Simulation summary

compound & symmetry & case & functional & result & lab value \\
\hline
Eu3SnI8 & P1 & - & r²SCAN+U, with Eu²⁺ and U = 5 eV & lowest-lying empty 4f level position calculated with r2SCAN + Hubbard U 10.0 eV; uppermost filled 4f level position calculated with r2SCAN + Hubbard U -0.3 eV & - \\
CdCl2 & R-3m & - & HSE06+D3 & volume per atom 24 Å³ per atom & volume 24.94 Å³/atom (diffraction) \\
wurtzite MnO & P63mc & start: HSE06 & spin-polarised G0W0@HSE06 & E(lowest unoccupied d) − E$_{CBM}$ (G₀W₀/HSE06) 3.49 eV & - \\
monoclinic Si$_{9}$Sb & P2/m & - & r²SCAN+rVV10 & volume per atom 21 Å³ per atom & - \\
rhombohedral CrSrF$_{6}$ & R-3 & - & r2SCAN meta-GGA & formation enthalpy -3.4 eV per atom & - \\
tetragonal GaLiSiO$_{4}$ & I-4 & - & r2SCAN meta-GGA & ρ 3.39 g/cc & - \\
orthorhombic CaAlO$_{4}$B & Pnma & - & r2SCAN meta-GGA & formation enthalpy -3.1 eV per atom & - \\
cubic CoSb$_{2}$ & Pa-3 & - & DFT (PBE) & ρ 8.16 g/cc; ΔE vs. competing phases 154 meV per atom; atomization energy per atom 3.48 eV per atom; DOS at E$_{F}$ 1.05 per eV per atom & CoSb2 (P21/c): density 8.34 g/cm³ (300 K) \\
rhombohedral UTeO$_{6}$ & R-3 & - & r2SCAN meta-GGA & volume per atom 15 Å³ per atom & - \\
cubic CrNiKF$_{6}$ & F-43m & transition: Curie & r²SCAN+U fit to orders & Curie temperature T$_{C}$ in the mean-field approximation (energy-mapping method) 141 K; Curie–Weiss temperature Θ$_{CW}$ from exchange parameters fitted to magnetic orderings 134 K; width of the magnon spectrum from mapping the energies of magnetic orders onto a spin model 61 meV; spin stiffness D (fit to magnetic orderings) 68 meV Å² & - \\
LiAgCr2O4 & P-3m1 & - & r2SCAN meta-GGA & formation enthalpy -2.0 eV per atom & - \\
hexagonal GaAu$_{3}$ & P6$_{3}$/mmc & - & r2SCAN meta-GGA & volume per atom 17 Å³ per atom & - \\